| Crystal | Space group | Case | experiment | Functional | Calculated band gap [eV] |
|---|---|---|---|---|---|
| MoWCo4Ni2 | Cmmm | +2.4% (010) biaxial strain, out-of-plane dimension fixed | - | r2SCAN | 0.00 |
| TiCuSiP | P4/nmm | with the lattice vectors of ZrCuSiP | - | LDA | 0.00 |
| CClN | R3m | - | - | HISS+SOC | 8.14 |
| Co3Ni2Cu | C2/m | - | - | vdW-DF-cx | 0.00 |
| Heusler MnCo2Ge | - | (001)-plane biaxial strain: +0.8% | unstrained MnCo2Ge (L21 Heusler, Fm-3m): band gap 0 eV (metallic, no gap) | HSE06 | 0.00 |
| Co3Ni | P63/mmc | -0.8% uniaxial strain along [1-100] | - | r2SCAN | 0.00 |
| Sn5SSe3Te | I4mm | uniaxial strain ε = +1% along [001] | - | HSE06 | 0.20 |
| PbCa2CuSi2O8 | P-3m1 | with the lattice vectors of BaCa2CuSi2O8 | - | r2SCAN | 0.00 |
| Au2AsBi | I-42d | - | - | PBEsol | 0.00 |
| Sb2InSn | P4/mmm | -3% (001) biaxial strain, out-of-plane dimension fixed | - | PBEsol | 0.00 |
| Y2Li2In | P4/mbm | - | - | LDA | 0.00 |
| TaNi7 | C2/m | non-spin-polarized | - | PBEsol | 0.00 |
| Ca4CdSn2 | R-3m | - | - | MS1 | 0.00 |
| SrPbCo4C4 | I422 | - | - | HSE06 | 0.00 |
| Sr2PbO4 (strontium orthoplumbate) | P21/c | with the lattice vectors of Sr2GeO4 | Sr2PbO4 (Pbam): optical gap 1.75 eV (roughly, at room temperature, by diffuse reflectance, on a powder) | M08-SO | 6.13 |
| SbAl4PAs4 | R3m | - | - | vdW-DF3-opt2 | 0.00 |
| Na2H11PO8 | Pmn21 | uniaxial strain ε = +1.5% along [100] | - | CAM-B3LYP | 10.30 |
| TiAu4 | I4/m | uniaxial strain ε = +1% along [100] | - | HSE06 | 0.00 |
| TiCo2Ge | P4/mmm | - | - | PBEsol | 0.00 |
| C4Br4S3 | P-1 | at 1 GPa | - | DD-r2SCANH | 3.31 |
| 1T-chromium ditelluride | - | - | - | LDA | 0.00 |
| Hf2N2Se | P63/mmc | (0001)-plane biaxial strain: -1.6% | - | HSE06 | 1.44 |
| ordered W0.625Mo0.375 | P4/mmm | - | - | HSE06 | 0.00 |
| SnGeSTe | Pm | -1.5% uniaxial strain along [010] | - | vdW-DF-C09 | 0.38 |
| Ge2OF2 | P42/nmc | - | - | LDA | 2.69 |
| Co2N | Pbcn | - | - | r2SCAN-L | 0.00 |
| CoNi2Al | P4/mmm | - | - | HSE06 | 0.00 |
| K2CuCoH6 | P-3m1 | - | - | LDA | 1.23 |
| Ga4NP2As | Cm | -3% uniaxial strain along [001] | - | HSE06 | 0.65 |
| FeIn5 | I4/mcm | - | - | HSE06 | 0.00 |
| Sr2NiPtO6 | P-3m1 | - | - | LDA+U | 1.09 |
| CS2 (carbon bisulfide) | Pbcn | external pressure of 6 GPa | - | HSE06+D3(BJ) | 2.42 |